Co2FeAl [P4/mmm]; r2SCAN meta-GGA; formation energy from the elements -0.36 eV per atom [experiment: Co2FeAl (alloy, Pm-3m): formation enthalpy = -90 kJ/mol, or -0.2332 eV/atom (298 K, high-temperature direct synthesis calorimetry)]
Be4NiO5 [Pmn21]; r2SCAN meta-GGA; formation energy from the elements -2.59 eV per atom
FeSi3 [Pbam]; r2SCAN meta-GGA; average volume per atom 13.3 Å3/atom
Cr2SnO5 [R-3m]; r2SCAN+U+rVV10; average volume per atom 11.2 Å3/atom
In2TeSe [Cm]; r2SCAN+rVV10; bulk modulus 25 GPa
LiGdHfO4 [P2/c]; r2SCAN meta-GGA; ρ_calc 7.83 g cm⁻³; E_compound − E_competing phases 71 meV atom⁻¹; E_coh per atom 6.71 eV per atom
CsRb2Ag3Bi2 [R-3m], (0001) surface; r2SCAN meta-GGA (remark: may be polar); surface energy 0.32 J m-2
HfTa4C4As [P63/mmc]; r2SCAN meta-GGA; ρ_calc 13.57 g cm⁻³; E_compound − E_competing phases 14 meV atom⁻¹; E_coh per atom 7.92 eV per atom; Fermi-level density of states 0.26 per eV per atom
SiP2O7 [C2/c]; HSE06 hybrid DFT; calculated direct gap Eg^dir 8.04 eV
YCo5 [Imma]; r2SCAN meta-GGA; magnetic moment 1.31 μB per atom [experiment: YCo5 (CaCu5 type, P6/mmm): saturation moment per atom = 1.39 μB (4.2 K)]
ScFe4Ga8 [I4/mmm]; r2SCAN meta-GGA; shear modulus of elasticity 60 GPa; E-modulus 151 GPa
CaPb(AsO4)2 [I-4m2]; r2SCAN meta-GGA; magnetic moment 0.00 μB per atom